Computed values

r²SCAN run on monoclinic Na5Ti2F13 (C2/m, #12) finished: volume per atom = 12.1 A^3/atom
r²SCAN run on orthorhombic Mg2MnGa3 (Cmcm, #63) finished: volume per atom = 16.9 A^3/atom
r²SCAN run on orthorhombic SrCaGa (Pnma, #62) finished: volume per atom = 33.1 A^3/atom
r²SCAN run on orthorhombic YMg6Al (Amm2, #38) finished: volume per atom = 23.0 A^3/atom
r2SCAN+rVV10 run on cubic Au3HfTe4 (P-43m, #215) finished: volume per atom = 29.1 A^3/atom
r²SCAN run on cubic SrMgCu4 (F-43m, #216) finished: volume per atom = 16.5 A^3/atom
r2SCAN+rVV10 run on triclinic C18H16AuCl2N2P (P-1, #2) finished: volume per atom = 11.0 A^3/atom
r2SCAN+rVV10 run on monoclinic Ge2SiSe6 (C2/c, #15) finished: volume per atom = 26.7 A^3/atom
r²SCAN run on tetragonal MgVIr2 (P4/mmm, #123) finished: volume per atom = 14.4 A^3/atom
r2SCAN+U+rVV10 run on monoclinic KMgTiBr6 (Cc, #9) finished: volume per atom = 31.2 A^3/atom
r²SCAN run on tetragonal SrTi2Bi2O (P4/mmm, #123) finished: volume per atom = 23.2 A^3/atom
r²SCAN run on hexagonal FePt2 (P63/mmc, #194) finished: volume per atom = 14.6 A^3/atom
r²SCAN run on orthorhombic Ca3RhAg (Fmmm, #69) finished: volume per atom = 25.8 A^3/atom
r2SCAN+rVV10 run on trigonal Rb2KRhCl6 (P-3m1, #164) finished: volume per atom = 31.4 A^3/atom
r²SCAN run on trigonal La4Ag3Ga2 (P-3m1, #164) finished: volume per atom = 26.0 A^3/atom
r²SCAN run on trigonal PbHgTeO6 (P-31c, #163) finished: volume per atom = 13.8 A^3/atom
r²SCAN run on TiIr (Cmmm) finished: volume per atom = 14.8 A^3/atom [experiment: TiIr (P4/mmm): volume 15.21 Å³/atom (diffraction)]
r2SCAN+rVV10 run on K2CrNpSe4 (P2/m) finished: volume per atom = 26.9 A^3/atom
r²SCAN run on tetragonal MgPt5Ga (P4/mmm, #123) finished: volume per atom = 15.9 A^3/atom
r2SCAN+U run on monoclinic Na3Cr(AsO4)(CO3) (P21/m, #11) finished: volume per atom = 12.4 A^3/atom
r²SCAN run on monoclinic Pb2YTaO6 (C2/m, #12) finished: volume per atom = 14.4 A^3/atom
r2SCAN+U+rVV10 run on tetragonal RbMnBr2F (P4/mmm, #123) finished: volume per atom = 24.8 A^3/atom
r2SCAN+rVV10 run on Ba2SnBi2 (Immm) finished: volume per atom = 37.6 A^3/atom
r²SCAN run on Ca3MgZn8 (R3m) finished: volume per atom = 18.8 A^3/atom
r2SCAN+rVV10 run on hexagonal Rb5Pb3Br12 (P-62m, #189) finished: volume per atom = 36.9 A^3/atom
r2SCAN+rVV10 run on tetragonal Rb2MgCl4 (I4/mmm, #139) finished: volume per atom = 28.2 A^3/atom
r²SCAN run on Mg4Sn5 (I4/mmm) finished: volume per atom = 24.5 A^3/atom
r²SCAN run on tetragonal Hf4CoGa (P4/mcc, #124) finished: volume per atom = 18.8 A^3/atom
r2SCAN+rVV10 run on tetragonal Ca2AgBi (P4/mmm, #123) finished: volume per atom = 27.2 A^3/atom
r²SCAN run on tetragonal Ti5Si2Bi (I4/mcm, #140) finished: volume per atom = 16.9 A^3/atom
r²SCAN run on tetragonal ZnSn4 (I4/mmm, #139) finished: volume per atom = 26.5 A^3/atom
r²SCAN run on tetragonal Y2Pd3AuSi4 (P-4m2, #115) finished: volume per atom = 17.4 A^3/atom